{"compound": "rock-salt VN", "method": "GFN1-xTB (tight binding)", "remark": "without LO-TO splitting", "highest Γ-point phonon frequency [cm⁻¹]": 350}
{"compound": "cadmoselite (CdSe)", "method": "LDA", "remark": "without LO-TO splitting", "highest Γ-point phonon frequency [cm⁻¹]": 192}
{"compound": "Hg2Ga", "space_group": "P-62m", "method": "PET-OMat-S (machine-learned potential)", "remark": "without LO-TO splitting", "highest Γ-point phonon frequency [cm⁻¹]": 87}
{"compound": "ScAlO3", "space_group": "No. 161", "system": "(0001) in-plane biaxial strain of -1.5%", "method": "PBEsol", "remark": "without LO-TO splitting", "highest Γ-point phonon frequency [cm⁻¹]": 719}
{"compound": "In2BAsSb2", "space_group": "No. 156", "method": "PBE", "remark": "without LO-TO splitting", "highest Γ-point phonon frequency [cm⁻¹]": 569}
{"compound": "ordered Ga0.5Al0.5As0.5Sb0.5", "space_group": "No. 156", "method": "r2SCAN", "remark": "without LO-TO splitting", "highest Γ-point phonon frequency [cm⁻¹]": 359}
{"compound": "InTaCl8", "space_group": "No. 3", "method": "PET-OMat-S+D3(BJ) (machine-learned potential)", "remark": "without LO-TO splitting", "highest Γ-point phonon frequency [cm⁻¹]": 403}
{"compound": "wurtzite GaSb", "system": "-1.5% axial strain in the [11-20] direction", "method": "SevenNet-0 (machine-learned potential)", "remark": "without LO-TO splitting", "highest Γ-point phonon frequency [cm⁻¹]": 184, "lab value": "GaSb (F-43m): highest zone-centre phonon = 226 cm⁻¹ (by Raman scattering, on a bulk sample)"}
{"compound": "zinc-blende GaAs", "system": "(001) in-plane biaxial strain of -3%", "method": "PBEsol", "remark": "without LO-TO splitting", "highest Γ-point phonon frequency [cm⁻¹]": 275, "lab value": "unstrained GaAs (F-43m): highest zone-centre phonon = 269.1 cm⁻¹ (polycrystal, 295 K, micro-Raman)"}
{"compound": "HfTi3CN", "space_group": "No. 38", "method": "PET-OMAD-S (machine-learned potential)", "remark": "without LO-TO splitting", "highest Γ-point phonon frequency [cm⁻¹]": 664}
{"compound": "rutile ZnF2", "method": "PBEsol", "remark": "without LO-TO splitting", "highest Γ-point phonon frequency [cm⁻¹]": 508, "lab value": "highest zone-centre phonon = 522 cm⁻¹ (rutile, B2g Raman)"}
{"compound": "zinc-blende BP", "space_group": "F-43m", "system": "-1% uniaxial strain along [110]", "method": "CHGNet 0.3.0 (machine-learned potential)", "remark": "without LO-TO splitting", "highest Γ-point phonon frequency [cm⁻¹]": 531, "lab value": "unstrained BP (zinc blende, F-43m): highest zone-centre phonon = 794 cm⁻¹ (300 K, Raman scattering)"}